First-principles data

HfVGe (I4/mmm), (1 1 4) face; DFT-r2SCAN; work function Φ: 4.0 eV
Cr2TiS4 (C2/m), (1 0 0) face; DFT-r2SCAN; work function Φ: 5.4 eV
Mg2FeH6 (Fm-3m); DFT-HSE06; calculated E_gap: 4.3 eV
ZrMn2 (P63/mmc); PBEsol+DMFT at 600 K with a fixed double counting; magnetic-ion PDOS normalized to the total DOS at the poorer DMFT gap edge (0 when the gap is absent or determined by a wide band): 0.00 %
TlBiS2 (R-3m); DFT-r2SCAN; average volume per atom: 27 Å³ per atom [experiment: volume = 26.59 Å³/atom (295 K, diffraction)]
MnFeAs (P-62m); DFT-r2SCAN; maximum atomic magnetic moment μ_max: 3.74 μ_B; magnetization: 0.00 T; absolute spin polarisation at the Fermi level: 0.00 %; energetic preference for ferromagnetism over the lowest-lying alternative ordering: -5 meV per magnetic atom [experiment: MnFeAs (Cu2Sb type, P4/nmm): ordered moment = 3.6 μB (for Mn, M(II) site, mainly Mn)]
YB5O9 (P2_1/c); DFT-HSE06; calculated E_gap: 7.4 eV
MgHgTe2 (Pmn2_1); DFT-HSE06; calculated E_g (direct): 1.37 eV
Zn2ScSbO6 (R3); DFT-r2SCAN; total magnetic moment per atom: 0.0 μB per atom
NaSrYH6 (P3); r2SCAN, harmonic; min. optical phonon freq. at Γ (DFT-r2SCAN, neg. if imag.): 42 cm^-1; highest zone-centre mode frequency from r²SCAN, neglecting LO–TO splitting: 1171 cm^-1; minimum r2SCAN phonon frequency at cell-doubling zone-boundary points (negative if imaginary): 41 cm^-1; r2SCAN imaginary soft-mode frequency (most negative value, 0 if none): 0 cm^-1; highest r2SCAN phonon frequency: 1190 cm^-1; ⟨ω_ph⟩ (r2SCAN): 644 cm^-1
BaAl4O7 (C2/c); DFT-r2SCAN; B_0: 108 GPa
Mn3Pt (P6_3/mmc), (10-11) face; DFT-r2SCAN; work function Φ: 4.0 eV